* titanium trisulfide in #63: PET-MAD-S 1.6+D3(BJ) (machine-learned potential) volume 18.6 Å³/atom; vs observed: TiS3 (P21/m): volume = 18.12 Å³/atom (293 K, diffraction)
* Pd3Au in R-3m: DFT-r2SCAN volume 15.5 Å³/atom
* Mg2CdZnSe4 in Pmm2: r2SCAN0 volume 25.7 Å³/atom
* hafnium silicate in #125: PET-MAD-S 1.6+D3(BJ) (machine-learned potential) volume 9.5 Å³/atom; vs observed: HfSiO4 (I41/amd): volume = 10.73 Å³/atom (diffraction)
* AlBaSr2 in #99: DFT-PBEsol volume 42.2 Å³/atom
* InMg3N in #221: OFR2 volume 16.3 Å³/atom
* Ag2C3Cs2Si in #25: PBEsol+D3(BJ) (remark: doubtful: it relaxed to a cell whose proportions differ from the given one's by over 8%) volume 30.1 Å³/atom
* Co5NiPt3 in #157: EAM (force field) volume 12.3 Å³/atom
* Be2CdS4Te2Zn3 in #1: DFT-r2SCAN volume 21.3 Å³/atom
* RbTlI2O6 in Pm: MS0 volume 18.8 Å³/atom
* CN4Si2 in #41, (001)-plane biaxial strain: +0.5%: r2SCAN+D4 volume 13.2 Å³/atom
* N5Ru2Ta2V in #187: DFT-r2SCAN volume 10.2 Å³/atom
* SSeZr in #156: r2SCAN+D3(BJ) volume 24.1 Å³/atom
* MnPSe4 in #2: DFT (LDA) volume 19.8 Å³/atom
* Mg2Pb3S5 in #166, [1-100] axis strained uniaxially by +1%: DFT-r2SCAN volume 23.0 Å³/atom
* Ni2PtSc3 in #164: DFT-PBEsol volume 16.0 Å³/atom